First-principles data

Calculations on delafossite copper aluminum dioxide [No. 166] (uniaxial ε_[0001] = +2%, ε⊥ = 0) with CAM-B3LYP yield a calculated smallest valence-to-conduction band gap at the same k-point of 7.189 eV. With DSH, we obtain for SrGa2O4 (strontium gallate) [No. 4] a calculated smallest valence-to-conduction band gap at the same k-point of 6.704 eV. With HSEsol, we obtain for TaN (tantalum(III) nitride) [No. 109] (under biaxial strain of +2.4% in the (001) plane, other dimensions fixed) a calculated smallest valence-to-conduction band gap at the same k-point of 1.188 eV. With DFT-HSE06, we obtain for Mg2Si (dimagnesium silicide) [No. 225] (under biaxial strain of +3% in the (110) plane, other dimensions fixed) a calculated smallest valence-to-conduction band gap at the same k-point of 2.083 eV. In the lab, unstrained Mg2Si (Fm-3m) shows a smallest direct gap of 2.17 eV (roughly, at 77 K, by reflectivity). Calculations on MgCaSrTeO6 [No. 8] with HSEsol+SOC yield a calculated smallest valence-to-conduction band gap at the same k-point of 5.178 eV. Calculations on MgS2 [No. 58] (using the MgSe2 cell parameters) with DFT-HSE06 yield a calculated smallest valence-to-conduction band gap at the same k-point of 2.922 eV. With DFT-r2SCAN, we obtain for BeLiVO4 [I-4] (+2.25% biaxial strain in the (100) plane, other dimensions held) a calculated smallest valence-to-conduction band gap at the same k-point of 4.004 eV. Calculations on Pb2STe [R-3m] with DFT-PBEsol yield a calculated smallest valence-to-conduction band gap at the same k-point of 0.433 eV. With evGW0@r²SCAN, we obtain for LiNbO3-type lithium metatantalate (biaxial ε∥ = +0.8%, (10-10) plane) a calculated smallest valence-to-conduction band gap at the same k-point of 5.874 eV. In experiments on unstrained LiTaO3 (R3c), the smallest direct gap is 4.9 eV (298 K). With DFT-HSE06, we obtain for NaTlSe2 [R-3m] a calculated smallest valence-to-conduction band gap at the same k-point of 0.926 eV. With DFT-HSE06, we obtain for rhombohedral lanthanum aluminium oxide a calculated smallest valence-to-conduction band gap at the same k-point of 5.401 eV. Measurements on it find a band gap of 5.6 eV (single crystal, optical measurement). Calculations on ordered ZnSe0.6Te0.4 [No. 12] (using the Sn5Se3Te2 cell parameters) with HSEsol yield a calculated smallest valence-to-conduction band gap at the same k-point of 1.232 eV. Calculations on NbAlCa2O6 [No. 87] with DFT-r2SCAN yield a calculated smallest valence-to-conduction band gap at the same k-point of 3.876 eV. Calculations on Al3NAs2 [No. 119] with DFT-r2SCAN yield a calculated smallest valence-to-conduction band gap at the same k-point of 0.662 eV. Calculations on Tl3AsSe3 (thallium arsenic selenide) [No. 160] (under an applied pressure of 1.5 GPa) with DFT-HSE06 yield a calculated smallest valence-to-conduction band gap at the same k-point of 1.001 eV. As measured, Tl3AsSe3 (R3m) at ambient pressure has a band gap of 1.3 eV. With GW (G0W0@HSE06), we obtain for Ga6Se5S [P3m1] (at 1.5 GPa) a calculated smallest valence-to-conduction band gap at the same k-point of 2.372 eV.